{"compound": "wurtzite ZnS", "space_group": "P63mc", "measured": "volume 19.81 Å³/atom (diffraction)", "method": "PBE", "cell volume per atom [Å³ per atom]": 20.2}
{"compound": "CuPdNiSn", "space_group": "F-43m", "system": "on the lattice of CuPdNiGa", "method": "PBEsol", "density of states N(E) averaged over approximately E_F ± 0.2 eV [states/eV per atom]": 0.433, "average v_F [10⁵ m/s]": 7.796, "max. atomic spin moment m_s [μB]": 0.000}
{"compound": "RhCo3", "space_group": "Pmm2", "system": "-3% uniaxial strain along [001]", "method": "PBE", "magnetic moment [μB per atom]": 1.42}
{"compound": "cubic ZrSe2", "space_group": "Fm-3m, cubic", "method": "SevenNet-l3i5 (machine-learned potential)", "lowest optical phonon frequency at Γ (imaginary shown as negative) [1/cm]": 115.2}
{"compound": "tetragonal FePt2Ni", "space_group": "P4/mmm, tetragonal", "system": "pressure: 3 GPa", "method": "r2SCAN", "calculated band gap [eV]": 0.00}
{"compound": "2H-Ag", "measured": "volume 17.81 Å³/atom (diffraction)", "method": "PBE", "cell volume per atom [Å³ per atom]": 17.9}
{"compound": "monoclinic CrNiAs2Se6", "space_group": "C2, monoclinic", "system": "pressure: 8 GPa", "method": "LDA", "calculated band gap [eV]": 0.00}
{"compound": "ilmenite MgSnO3", "system": "pressure: 5 GPa", "method": "r2SCAN", "enthalpy relative to the R32 phase [meV atom⁻¹]": -11.81}
{"compound": "tetragonal CsPbBrCl2", "space_group": "P4/mmm, tetragonal", "method": "PBEsol", "electron effective mass m* [mₑ]": 0.20}
{"compound": "vacancy-ordered double perovskite Rb2SeBr6", "method": "SCAN", "calculated direct band gap [eV]": 2.283}
{"compound": "rhombohedral In2PAs", "space_group": "R3m, rhombohedral", "method": "HSEsol", "calculated band gap [eV]": 0.67}
{"compound": "orthorhombic Ag2CuSn", "space_group": "Pmm2, orthorhombic", "system": "-1% uniaxial strain parallel to [001]", "method": "PBEsol", "calculated band gap [eV]": 0.00}